First-principles data

Within DFT (PBE), ordered ZnGa₀.₅Al₁.₅O₄ (Cm) is found to have a theoretical largest energy gap near the Fermi level of 2.507 eV and a theoretical ε(lowest unoccupied) − ε(highest occupied) of 2.507 eV. Within DFT (PBE), C on the N site (next to 2 Cr and 4 Ti) in chromium titanium nitride (CrTiN₂) (P4/mmm) (1/16 substitution) (remark: doubtful: the average over energy may be far from the value at the Fermi level itself, and can even change the other way) is found to have a near-Fermi-level density of states (DOS, window half-width ≈ 0.4 eV) of 0.418 states/eV per atom and a spin polarization P close to the Fermi level of 5.23 %. Within DFT (r2SCAN), a (010)-oriented surface of ordered In₀.₇₅Ga₀.₂₅Sb (Cm) (thickness t = 6.9 Å) is found to have a CBM depth below vacuum of 4.38 eV. A neutral missing Ti atom in Ti-W-Al compound TiWAl₆ (P4/mmm) (32-atom supercell, elemental reference states) was studied in MACE-MPA-0 (machine-learned potential), where its E_form equals 2.72 eV. Within MACE-MPA-0 (machine-learned potential), a (100)-oriented surface of HfNiGeSi (Pmn2₁) (thickness t = 3.9 Å) is found to have a surface energy per unit area of 1.26 J m-2. Within DFT (PBE), Zn on the Co site in Co-Al compound CoAl₂ (P3̄m1) (doped with 25% zinc) is found to have a near-Fermi-level density of states (DOS, window half-width ≈ 0.4 eV) of 0.652 states/eV per atom, a spin polarization P close to the Fermi level of -35.10 %, a total spin magnetic moment of the cell of 3.609 μ_B and a highest spin moment of any atom of 1.456 μ_B. Within rSCAN, a (001)-oriented surface of β-TaNO (P2₁/c) (thickness t = 5.1 Å) (remark: doubtful: it includes the strain energy of another functional's geometry) is found to have a surface energy per unit area of 1.65 J m-2. Within DFT (LDA), a freestanding sheet of rhombohedral boron nitride (5-layer stack) is found to have a theoretical energy gap of 3.74 eV. Experiment gives BN (R3m) an optical gap of 6.15 eV (film, 1 layer, 4 K, deep-UV reflectance contrast). Within DFT (PBE), a Ge substitutional in diamond cubic silicon (Fd3̄m) (1/54 substitution) is found to have an energy of substitution of 0.08 eV. Within SevenNet-l3i5+D3(BJ) (machine-learned potential), Cs₂SnBrClI₄ (I4mm) is found to have a cell volume per atom of 40.4 Å³/atom. Within DFT (PBE), a (110)-oriented surface of hafnium silicate (HfSiO₄) (I4₁/amd) (thickness t = 7.0 Å) is found to have a CBM depth below vacuum of 3.62 eV. Nb on the Mo site in ordered W₀.₅Mo₀.₅Se₂ (P6̄m2) (doped at 1 in 4, biaxially strained by -1.2% in the (0001) plane) was studied in PET-OMat-S+D3(BJ) (machine-learned potential), where its energy of substitution equals -0.47 eV. A sheet of 2H-SnS2 (P-3m1) (1 layer) was studied in hybrid DFT (HSE06), where its theoretical smallest direct gap equals 2.689 eV. Experimentally, bulk SnS2 (P-3m1) has a smallest direct gap of 2.88 eV (optical measurement). A freestanding sheet of ordered In₀.₅Ga₀.₅Se (P3m1) (number of layers: 1) was studied in PBE+D3(BJ), where its hole conductivity effective mass (directional harmonic mean) equals 3.438 mₑ. The (110) surface of Ti2AgCu (P4mm) (6.7 Å film) was studied in DFT (LDA), where its theoretical energy gap equals 0.00 eV. niobium vanadium oxide (Nb₃VO₈) (C222) was studied in DFT (LDA), where its avg. distance from V to its 6 NNs equals 1.980 angstrom.